{"formula": "sphalerite (ZnS)", "xc": "PBEsol0", "calculated VBM–CBM gap [eV]": 3.83, "experiment": "band gap 3.6 eV (sphalerite)"}
{"formula": "ZrSi5N8", "sg": "R-3m, rhombohedral", "case": "on the lattice of GeSi5N8", "xc": "PBE", "average nearest-neighbour interatomic distance [Å]": 1.813, "Zr-site bond length averaged over the 6 nearest neighbours [Å]": 2.059}
{"formula": "LuMo6S8", "sg": "R-3, rhombohedral", "case": "-1.2% biaxial strain in the (0001) plane", "xc": "PBEsol", "remark": "doubtful", "near-Fermi-level density of states (DOS, window half-width ≈ 0.4 eV) [states/eV per atom]": 0.266}
{"formula": "TiSiC2", "sg": "P6_3mc, hexagonal", "case": "+1.5% biaxial strain in the (0001) plane", "xc": "HSE06", "calculated lowest direct bandgap [eV]": 1.892}
{"formula": "ScAlN2", "sg": "P4/mmm, tetragonal", "case": "-0.8% biaxial strain in the (110) plane", "xc": "PBE", "energy difference ΔE with respect to the unstrained lattice [meV per atom]": 1.886, "mean in-plane stress σ∥ (positive = tensile) [GPa]": -3.589}
{"formula": "ScGaN2", "sg": "P4/mmm, tetragonal", "xc": "PBE", "a-axis lattice constant [Å]": 3.118, "unit cell dimension c [Å]": 4.444, "density ρ [g/cm3]": 5.486, "average nearest-neighbour interatomic distance [Å]": 2.204, "shortest Ga nearest-neighbour distance [Å]": 2.204, "longest Ga–X distance (X = first-shell neighbor) [Å]": 2.222}
{"formula": "CdTe", "xc": "revPBE", "average electron effective mass [m_0]": 0.07, "experiment": "electron mass 0.096 m_e"}
{"formula": "SiO2", "sg": "Ima2, orthorhombic", "case": "+1.6% biaxial strain in the (001) plane", "xc": "non-SCC DFTB (tight binding)", "energy difference ΔE with respect to the unstrained lattice [meV per atom]": 3.719, "mean in-plane stress σ∥ (positive = tensile) [GPa]": 2.211}
{"formula": "Al2PAs", "sg": "P-4m2, tetragonal", "xc": "GW (G0W0@LDA)", "calculated VBM–CBM gap [eV]": 1.85}
{"formula": "SrO", "sg": "P4/nmm, tetragonal", "xc": "LDA", "average electron effective mass [m_0]": 0.36, "experiment": "SrO (Fm-3m): electron mass 0.77 m_e (polaron, Hall mobility)"}
{"formula": "BVSi2", "sg": "R3m", "case": "at 8 GPa", "xc": "PBE", "relative change in volume ΔV/V0 [%]": -5.078}
{"formula": "ScTaO4", "sg": "P-4m2", "xc": "LDA", "remark": "doubtful", "average electron effective mass [m_0]": 0.62}
{"formula": "BiCuSeO", "sg": "P4/nmm, tetragonal", "case": "at 16 GPa", "xc": "PET-OMat-S+D3(BJ) (machine-learned potential)", "lowest Γ-point phonon frequency excluding acoustic modes (imaginary reported as negative) [cm-1]": 81.77}
{"formula": "Si", "sg": "Ia-3", "case": "+1.5% biaxial strain in the (001) plane", "xc": "EDIP (force field)", "remark": "without LO-TO splitting", "highest Γ-point phonon frequency [cm-1]": 561, "experiment": "unstrained Si (Fd-3m): highest zone-centre phonon 520 cm⁻¹ (Raman scattering)"}
{"formula": "Cd2SeTe", "sg": "P3m1, trigonal", "case": "+2.4% biaxial strain in the (0001) plane, other dimensions held", "xc": "PBE+D3(BJ)", "energy difference ΔE with respect to the unstrained lattice [meV per atom]": 10.70, "mean in-plane stress σ∥ (positive = tensile) [GPa]": 2.135}
{"formula": "Pb4SSe2Te", "sg": "C2/m, monoclinic", "case": "+1% uniaxial strain along [010]", "xc": "PBEsol", "energy difference ΔE with respect to the unstrained lattice [meV per atom]": 0.486, "σ (uniaxial, tension positive) [GPa]": 0.556}